Simulation summary

At the r2SCAN level, RhPt2NiAl4 [Cmmm] shows an enthalpy of formation of -1.0 eV/atom.

According to rVV10, orthorhombic B4Nb3 [Immm] has an electronic density of states near the Fermi level (within about 0.2 eV) of 0.297 states/eV per atom.

According to PBEsol, Ta4RuCo7 [P2/m] (+1.2% biaxial strain in the (001) plane) has an a-axis lattice constant of 4.828 Å, a unit-cell edge length b of 4.773 Å, a lattice constant c of 6.631 Å, a D_calc of 13.45 g/cm³, an average nearest-neighbor distance of 2.473 Å and a shortest bond length from Co to its first coordination sphere of 2.339 Å.

At the MACE-MPA-0 (machine-learned potential) level, orthorhombic Cu2SnTe3 [Cmc21] (+2% biaxial strain in the (001) plane) shows an E(ε) − E(0) of 5.297 meV per atom and a direction-averaged in-plane stress σip (positive for tension) of 1.394 GPa.

According to HSE06, orthorhombic OSi3Ti4 [Cmmm] has a volume of 15 Å3/atom.

According to PBEsol, tetragonal InO4Sn [I-4m2] (-3.6% biaxial strain in the (110) plane) has a volume of 14 Å3/atom.

According to RPA@r²SCAN, tetragonal Pb4S2SeTe [I-42m] has an enthalpy of formation of -0.3 eV/atom.

According to OFR2, orthorhombic Nb2Se8VW [Pmm2] has a theoretical energy band gap of 0.0 eV.

According to r2SCAN, tetragonal Ge3Li4Sr [P4/mmm] (on the lattice of SrMg4Ge3) has an electronic density of states near the Fermi level (within about 0.2 eV) of 0.481 states/eV per atom.

According to LDA, monoclinic La2SSb2Sc4 [Cm] (remark: doubtful: it includes the strain energy of another functional's geometry) has an enthalpy of formation of -0.9 eV/atom.

According to r²SCAN+D3(BJ), α-As2Te3 has a volume of 29 Å3/atom. Experiment gives it a volume of 28.35 Å³/atom (300 K, diffraction).

At the WC level, rhombohedral B2Ba2O6Zn [R-3m] (remark: without LO-TO splitting) shows a highest optical phonon frequency at Γ of 1197 cm⁻¹.